Computed values

orthorhombic ScGa₂ (Cmcm) by r2SCAN meta-GGA => ΔEf -0.47 eV/atom
trigonal Sn₆Ge₅Si (P3m1) by vdW-DF-cx (remark: doubtful: it includes the strain energy of another functional's geometry) => ΔEf 0.11 eV/atom
hexagonal TaSnSe₂ (P6₃/mmc) by SevenNet-l3i5 (machine-learned potential) => ΔEf -0.63 eV/atom
tetragonal Y₂CoNi (P4/mmm) by rSCAN (remark: doubtful: it includes the strain energy of another functional's geometry) => ΔEf -0.26 eV/atom
monoclinic Zr₂Nb₂Ge₃ (C2/m) by r2SCAN+rVV10 => ΔEf -0.51 eV/atom
monoclinic Pb₂SnZnS₄ (Pm) by MS0 (remark: doubtful: it includes the strain energy of another functional's geometry) => ΔEf -0.44 eV/atom
La2CoNiC (P4/mmm) by MACE-MPA-0 (machine-learned potential) => ΔEf -0.21 eV/atom
C7H5Sb (Pc) by r2SCAN meta-GGA (remark: doubtful: it includes the strain energy of another functional's geometry) => ΔEf 0.30 eV/atom
monoclinic TaNb₂Mo₈ (C2/m) by optB86b-vdW (remark: doubtful: it includes the strain energy of another functional's geometry) => ΔEf -0.11 eV/atom
tetragonal HfZr₄Zn (P4/mmm) by r2SCAN meta-GGA => ΔEf -0.07 eV/atom
Ag2HgSnSe4 (Pmn21) by SOGGA => ΔEf -0.18 eV/atom
tetragonal BeSc₂SiN₄ (I4̄2m) by PET-OMat-S (machine-learned potential) => ΔEf -1.24 eV/atom
tetragonal SnPb₃SSe₃ (I4mm) by MACE-MPA-0 (machine-learned potential) => ΔEf -0.53 eV/atom
rhombohedral KRbSn₂O₃ (R3̄m) by rSCAN (remark: doubtful: it includes the strain energy of another functional's geometry) => ΔEf -1.57 eV/atom
NiTi2Ge2 (C2/m) by AM05 (remark: doubtful: it includes the strain energy of another functional's geometry) => ΔEf -0.66 eV/atom
cubic strontium metaplumbate (Pm3̄m) by DFT-LDA (remark: doubtful: it includes the strain energy of another functional's geometry) => ΔEf -1.88 eV/atom [expt.: SrPbO3 (Pnma): formation enthalpy -949.4 kJ/mol (powder, 298.15 K, isoperibol solution calorimetry in 6M HCl)]
ScRuCuSn (F-43m) by r2SCAN meta-GGA => ΔEf -0.35 eV/atom
rhombohedral HgCdSTe (R3m) by optB88-vdW => ΔEf -0.31 eV/atom
orthorhombic Ni₇LiCu₄ (Pmm2) by TM (remark: doubtful: it includes the strain energy of another functional's geometry) => ΔEf 0.03 eV/atom
monoclinic CuAl₄Sb₄Te (Cm) by r2SCAN meta-GGA (remark: doubtful: it includes the strain energy of another functional's geometry) => ΔEf -0.20 eV/atom
rhombohedral ScTi₂NiO₆ (R3) by MS0 (remark: doubtful: it includes the strain energy of another functional's geometry) => ΔEf -2.95 eV/atom
trigonal In₂NSb (P3m1) by DFT-LDA (remark: doubtful: it includes the strain energy of another functional's geometry) => ΔEf -0.02 eV/atom
trigonal NaScSe₂ (P3m1) by DFT (PBEsol) => ΔEf -1.50 eV/atom
monoclinic ZrSn₂PtSe₈ (P2/m) by BEEF-vdW => ΔEf -0.55 eV/atom
orthorhombic scandium(III) oxide (Pbca) by SevenNet-0 (machine-learned potential) => ΔEf -3.55 eV/atom [expt.: Sc2O3 (Ia-3): formation enthalpy -1910.6 kJ/mol]
ZrPtNi3Pd (Cm), Cm order with 42% unlike pairs by r2SCAN meta-GGA => ΔEf -0.48 eV/atom
FeNi3Ag (Cmcm) by r2SCAN meta-GGA (remark: doubtful: it includes the strain energy of another functional's geometry) => ΔEf 0.16 eV/atom
rhombohedral KBa₂O₆I (R3̄) by HSE06 hybrid DFT => ΔEf -1.84 eV/atom
triclinic MgLiCuSiSTe₃ (P1) by HSE06 hybrid DFT => ΔEf -0.67 eV/atom
tetragonal Ti₄CoPt (P4/mmm) by r2SCAN meta-GGA => ΔEf -0.52 eV/atom
monoclinic HfWSnS₆ (Cm) by r2SCAN+D3(BJ) (remark: doubtful: it includes the strain energy of another functional's geometry) => ΔEf -0.98 eV/atom
orthorhombic GaAl₂BP₄ (Imm2) by HSE06 hybrid DFT (remark: doubtful: it includes the strain energy of another functional's geometry) => ΔEf -0.06 eV/atom